| crystal | symmetry | system | functional | remark | result | measured |
|---|---|---|---|---|---|---|
| BN | #194 | - | MS2 | - | calculated energy gap 1.93 eV | BN (phase not stated): band gap = 6.4 eV (300 K, indirect) |
| BiSbS3 | - | free-standing 2D crystal | DFT-r2SCAN | doubtful | CBM depth below vacuum 5.25 eV | - |
| Sn3Mg5Na2 | #139 | - | PET-OMAD-S (machine-learned potential) | - | E_form -0.20 eV per atom | - |
| MoW2O9 | #65 | +1% uniaxial strain along [100] | DFT-PBE | - | a-axis lattice constant 7.534 Å; cell length b 12.86 Å; lattice constant c 3.828 Å; density 5.441 g/cc; mean distance to the closest neighbouring atom 1.918 Å; shortest Mo–neighbor distance in the first coordination shell 1.914 Å | - |
| Li2FeO2F | P-3m1 | - | PBE+U | - | average volume per atom 9.1 Å³ per atom | - |
| Ca3Ti2SnO9 | Pm | on the lattice of Pb3Ti2SnO9 | DFT-PBE | - | calculated direct gap E_g,dir 3.071 eV | - |
| Nb2Mo2O11 | R-3m | on the lattice of V2Mo2O11 | PBE+D3(BJ) | - | electron band mass 0.63 m_e | - |
| NbW3S5Se3 | #156 | - | rev-vdW-DF2 | - | average volume per atom 19.2 Å³ per atom | - |
| Nb3N5 | Cmcm | +3.6% uniaxial strain along [100] | DFT-PBE | - | a-axis lattice constant 4.027 Å; cell length b 10.17 Å; lattice constant c 10.24 Å; density 5.527 g/cc; mean distance to the closest neighbouring atom 2.009 Å; shortest N–neighbor distance in the first coordination shell 1.930 Å | - |
| In6AgNi5 | #47 | +3% shear strain between [100] and [010] | DFT-PBE | - | N(E) within ~0.4 eV of E_F 0.529 states/eV per atom; energy relative to the unstrained structure 1.688 meV per atom; stress in shear 1.051 GPa | - |
| 2H-WSe2 | - | - | DFT (LDA) | - | average volume per atom 19.6 Å³ per atom | volume = 20.26 Å³/atom (diffraction) |
| rutile HfO2 | - | +0.8% biaxial strain in the (001) plane | HSE06@PBE | - | calculated direct gap E_g,dir 5.776 eV | unstrained HfO2 (monoclinic, P21/c): smallest direct gap = 5.61 eV (powder, 300 K, diffuse reflectance) |